When Ti2NbMoFe2 (C2/m) is calculated with r2SCAN, the density is 7.408 g/cm³, the mean nearest-neighbor separation is 2.543 angstrom, the average distance d_avg from Mo to the 6 nearest atoms is 2.518 angstrom and the average distance d_avg from Nb to the 6 nearest atoms is 2.517 angstrom.

When Co4AsP3S4 (Cm) is calculated with r2SCAN, the density is 5.358 g/cm³, the mean nearest-neighbor separation is 2.209 angstrom, the unit cell dimension a is 8.945 angstrom, the b-axis length is 6.790 angstrom, the c is 7.015 angstrom and the conventional unit-cell parameter β is 129.3 deg.

When Al5Cu2GaLa2 (Amm2, no. 38) is calculated with r2SCAN, the density is 5.204 g/cm³, the mean nearest-neighbor separation is 2.595 angstrom, the unit cell dimension a is 6.036 angstrom, the b-axis length is 6.035 angstrom, the c is 10.68 angstrom and the average distance d_avg from Ga to the 4 nearest atoms is 2.634 angstrom.

When I6Na2Re (P-31m, no. 162) is calculated with r2SCAN+rVV10 (remark: not the ground state), the density is 4.904 g/cm³, the mean nearest-neighbor separation is 2.834 angstrom, the unit cell dimension a is 7.520 angstrom, the c is 6.870 angstrom and the average distance d_avg from Na to the 6 nearest atoms is 3.129 angstrom.

When GaHf3MnSb2Zr2 (Amm2, no. 38) is calculated with PBEsol, the density is 9.774 g/cm³, the mean nearest-neighbor separation is 2.781 angstrom, the unit cell dimension a is 3.828 angstrom, the b-axis length is 13.00 angstrom, the c is 7.418 angstrom and the average distance d_avg from Zr to the 11 nearest atoms is 3.132 angstrom.

When Ta3Nb5N12 (Pm) is calculated with r2SCAN, the density is 9.754 g/cm³, the mean nearest-neighbor separation is 2.121 angstrom, the unit cell dimension a is 8.165 angstrom, the b-axis length is 2.991 angstrom, the c is 8.194 angstrom and the conventional unit-cell parameter β is 91.11 deg.

We ran PBEsol on Ga2PoTe3Zn (Cm, no. 8) and found that its density is 6.261 g/cm³, its mean nearest-neighbor separation is 2.653 angstrom, its unit cell dimension a is 8.358 angstrom, its b-axis length is 8.438 angstrom, its c is 7.268 angstrom and its conventional unit-cell parameter β is 124.5 deg.

When CoCu3S4Y8 (Cm, no. 8) is calculated with r2SCAN, the density is 5.308 g/cm³, the mean nearest-neighbor separation is 2.709 angstrom, the unit cell dimension a is 7.718 angstrom, the b-axis length is 7.876 angstrom, the c is 11.37 angstrom and the conventional unit-cell parameter β is 99.77 deg.

We ran PBEsol on Cl4NaTl (I4_1/a, no. 88) and found that its density is 3.908 g/cm³, its mean nearest-neighbor separation is 2.530 angstrom, its unit cell dimension a is 6.546 angstrom, its c is 14.64 angstrom and its average distance d_avg from Na to the 8 nearest atoms is 2.986 angstrom.

We ran HSE06 on Cs4Co2Se3SF2 (Cm) and found that its density is 5.549 g/cm³, its mean nearest-neighbor separation is 2.674 angstrom, its unit cell dimension a is 24.07 angstrom, its b-axis length is 3.777 angstrom, its c is 6.540 angstrom and its conventional unit-cell parameter β is 105.7 deg.

When N8SeTe3Zr8 (Imm2, no. 44) is calculated with r2SCAN, the density is 6.592 g/cm³, the mean nearest-neighbor separation is 2.336 angstrom, the unit cell dimension a is 3.693 angstrom, the b-axis length is 27.77 angstrom, the c is 6.405 angstrom and the average distance d_avg from Se to the 12 nearest atoms is 3.153 angstrom.

We ran HSE06 on CdHgSTe (Cc, no. 9) and found that its density is 6.489 g/cm³, its mean nearest-neighbor separation is 2.633 angstrom, its average distance d_avg from S to the 4 nearest atoms is 2.583 angstrom and its average distance d_avg from Te to the 4 nearest atoms is 2.825 angstrom.

As measured, Cu2GeSe4Zn (I-4) has a = 5.61 Å (X-ray diffraction). As measured, Cu2GeSe4Zn (tetragonal stannite, I-42m) has a density of 5.5 g/cm³ (observed). When kesterite Cu2GeSe4Zn is calculated with r2SCAN, the density is 5.534 g/cm³, the mean nearest-neighbor separation is 2.407 angstrom, the unit cell dimension a is 5.602 angstrom, the c is 11.11 angstrom and the average distance d_avg from Se to the 4 nearest atoms is 2.419 angstrom.

When Ge3Sc4SiTi4 (I4mm, no. 107) is calculated with r2SCAN, the density is 4.628 g/cm³, the mean nearest-neighbor separation is 2.746 angstrom, the unit cell dimension a is 5.516 angstrom, the c is 14.56 angstrom, the average distance d_avg from Si to the 9 nearest atoms is 2.774 angstrom and the average distance d_avg from Ge to the 9 nearest atoms is 2.789 angstrom.

When OPb2Ti5V (Cm, no. 8) is calculated with r2SCAN, the density is 8.196 g/cm³, the mean nearest-neighbor separation is 2.263 angstrom, the unit cell dimension a is 10.05 angstrom, the b-axis length is 6.114 angstrom, the c is 4.752 angstrom and the conventional unit-cell parameter β is 91.81 deg.

When BaSrIrO4 (Cmcm) is calculated with r2SCAN, the density is 7.755 g/cm³, the mean nearest-neighbor separation is 2.171 angstrom, the unit cell dimension a is 5.624 angstrom, the b-axis length is 13.02 angstrom, the c is 5.629 angstrom and the average distance d_avg from Ba to the 9 nearest atoms is 2.769 angstrom.

We ran r2SCAN on Ag2Au6CaSr3 (F222, no. 22) and found that its density is 9.444 g/cm³, its mean nearest-neighbor separation is 2.906 angstrom, its unit cell dimension a is 7.664 angstrom, its b-axis length is 9.522 angstrom, its c is 16.39 angstrom and its average distance d_avg from Sr to the 12 nearest atoms is 3.353 angstrom.

When As7P (P1, no. 1) is calculated with r2SCAN+D3(BJ), the density is 5.031 g/cm³, the mean nearest-neighbor separation is 2.408 angstrom, the unit cell dimension a is 5.806 angstrom, the b-axis length is 5.851 angstrom, the c is 5.852 angstrom and the average distance d_avg from P to the 3 nearest atoms is 2.359 angstrom.

We ran r2SCAN on Mo6NiRh (Pm-3, no. 200) and found that its density is 10.30 g/cm³, its mean nearest-neighbor separation is 2.515 angstrom, its unit cell dimension a is 4.916 angstrom, its average distance d_avg from Rh to the 12 nearest atoms is 2.753 angstrom and its average distance d_avg from Ni to the 12 nearest atoms is 2.744 angstrom.

We ran r2SCAN on Cu6IrNb3Ru6 (P3m1, no. 156) and found that its density is 10.95 g/cm³, its mean nearest-neighbor separation is 2.562 angstrom, its unit cell dimension a is 5.479 angstrom, its c is 8.507 angstrom, its average distance d_avg from Ir to the 12 nearest atoms is 2.710 angstrom and its average distance d_avg from Nb to the 12 nearest atoms is 2.713 angstrom.

When Ba5SrS5O (Cm) is calculated with HSE06, the density is 4.332 g/cm³, the mean nearest-neighbor separation is 2.926 angstrom, the unit cell dimension a is 7.692 angstrom, the b-axis length is 13.20 angstrom, the c is 7.644 angstrom and the conventional unit-cell parameter β is 110.1 deg.

We ran r2SCAN on GeNb2Si3Ta4Zr2 (I4mm, no. 107) and found that its density is 9.874 g/cm³, its mean nearest-neighbor separation is 2.705 angstrom, its unit cell dimension a is 5.347 angstrom, its c is 14.70 angstrom, its average distance d_avg from Ge to the 9 nearest atoms is 2.762 angstrom and its average distance d_avg from Si to the 9 nearest atoms is 2.735 angstrom.

We ran r2SCAN on CdHg6Te8Zn (Pm, no. 6) and found that its density is 7.204 g/cm³, its mean nearest-neighbor separation is 2.784 angstrom, its unit cell dimension a is 7.560 angstrom, its b-axis length is 9.201 angstrom, its c is 7.960 angstrom and its conventional unit-cell parameter β is 90.01 deg.

When LaCrCl5F (I4mm) is calculated with HSE06, the density is 2.654 g/cm³, the mean nearest-neighbor separation is 2.234 angstrom, the unit cell dimension a is 7.210 angstrom, the c is 9.319 angstrom, the average distance between each F atom and its closest neighbour is 1.949 angstrom and the average distance between each Cl atom and its closest neighbour is 2.339 angstrom.